When a neutral Pt-on-Mg antisite in AlPt₄Mg₂Si₃ [P4̄m2] (40-atom cell) is calculated with HSE, the DOS near EF (about ±0.4 eV) is 0.311 states/eV per atom. When the CsBr₃ (112̄0) surface [R3̄m] (6.4 Å film) is calculated with HISS+SOC, the EA is 4.03 eV. When a Sb dopant on a Cd site (next to 4 Te) in ordered CdS₀.₂₅Te₀.₇₅ [Pmm2] (1 in 16) is calculated with rev-vdW-DF2 (remark: doubtful: the moment doesn't fit the electron count, so bands are partly filled on this k-mesh), the net spin magnetic moment per cell is 0.586 Bohr magnetons and the largest local spin magnetic moment μ_spin is 0.133 Bohr magnetons. We ran M05 on Ca substituting for Zn in wurtzite ZnTe [P63mc] (1 in 18) and found that its calculated max. energy gap near EF is 3.137 eV and its calculated gap between the highest occupied and lowest unoccupied levels is 3.137 eV. Experimentally, ZnTe (P63mc) has a band gap of 2.3 eV (nanostructure, micro-photoluminescence of single nanowires at room temperature). We ran GGA-PBEsol on ordered Cs₀.₅K₀.₅IO₃ [Pm] and found that its polycrystalline transverse sound velocity is 1.779 km s⁻¹ and its Debye temperature ΘD from the average sound velocity is 223.2 K. We ran r2SCAN+rVV10 on a free-standing 2D crystal of ordered MgBr₀.₅I₁.₅ [Pm] (1 layer) and found that its harmonic average of the effective mass of holes over crystal directions is 0.502 mₑ. We ran rev-vdW-DF2 on GaAlInSe₃ [Cm] and found that its me* is 0.23 mₑ. We ran HSE on the (100) surface of Ag2CdGeS4 [I-42m] (11.2 Å film) and found that its surface formation energy is 0.61 J m-2. We ran r²SCAN on a Zn dopant on a Ga site in AlGaCaS₄ [C2/c] (1 in 6) and found that its lattice parameter a is 7.482 Å, its cell length b is 11.35 Å, its lattice parameter c is 7.509 Å, its avg. dopant–NN distance (4 neighbors) is 2.352 Å and its volumetric strain based on volume per atom is -0.011 %. When ordered TaPtSi₀.₂₅Ge₀.₇₅ [Pm] is calculated with optPBE-vdW, the calculated band gap is 0.00 eV. When the perovskite-type CdGeO₃ (100) surface (10.6 Å film) is calculated with GGA-PBEsol (remark: doubtful: the cells may differ in a second way, such as a distortion that only some of them made, so their differences needn't come from the stated change), the surface formation energy is 0.94 J m-2. When the (100) surface of CoPSe [P21/c] (5.5 Å film) is calculated with BEEF-vdW, the work function Φ is 5.09 eV. We ran r2SCAN+D4 on a Li dopant on a Hg site in HgCd₂Mg₃S₆ [P3m1] (1 in 4) (remark: doubtful: the moment doesn't fit the electron count, so bands are partly filled on this k-mesh) and found that its net spin magnetic moment per cell is 0.556 Bohr magnetons and its largest local spin magnetic moment μ_spin is 0.107 Bohr magnetons. We ran optB88-vdW on the CuPd₇As₂ (100) surface [I4/mmm] (7.9 Å film) and found that its DOS near EF (about ±0.2 eV) is 0.568 states/eV per atom. When CuGe₂P₃ [Cc] is calculated with PET-OMAD-S (machine-learned potential), the volume per atom is 18.9 A^3/atom. We ran LDA on a neutral vacancy on the Mg sublattice in half-Heusler CuMgSb (24-atom cell, from the pure elements) (remark: doubtful: it includes the strain energy of another functional's geometry) and found that its defect formation energy is 1.16 eV. When In₂ZnZr₃ [P4/mmm] is calculated with GGA-PBEsol, the volume per atom is 20.0 A^3/atom. When ordered ScRu₂Ga₀.₅Al₀.₂₅In₀.₂₅ [I4/mmm] is calculated with r²SCAN, the volume per atom is 15.3 A^3/atom. We ran GGA-PBEsol on the Pb₂AlTi₅ (100) surface [I4/mcm] (10.6 Å film) and found that its work function Φ is 4.33 eV. When a neutral vacancy on the Ru sublattice (site 1 of 4) in Al₈CuCoRu₆ [P4/mmm] (32-atom cell) is calculated with LDA, the DOS near EF (about ±0.4 eV) is 0.596 states/eV per atom. When a neutral vacancy on the Na sublattice in MnNaCs₂H₆ [P3̄m1] (60-atom cell) is calculated with MGGAC, the net spin magnetic moment per cell is 13 Bohr magnetons and the largest local spin magnetic moment μ_spin is 2.642 Bohr magnetons. When the Ca₂AsI (112̄0) surface [R3̄m] (10.8 Å film) is calculated with HISS+SOC, the calculated band gap is 1.94 eV. We ran PBEsol+D3(BJ) on I substituting for Te in KTlTe2 [I4/mcm] (1 in 16) (remark: doubtful: it includes the strain energy of another functional's geometry) and found that its substitutional energy is -1.61 eV. We ran r2SCAN+SOC on an Y dopant on a Pt site in Cu3Au-type Pt₃Ti (1 in 24) and found that its DOS near EF (about ±0.4 eV) is 0.641 states/eV per atom.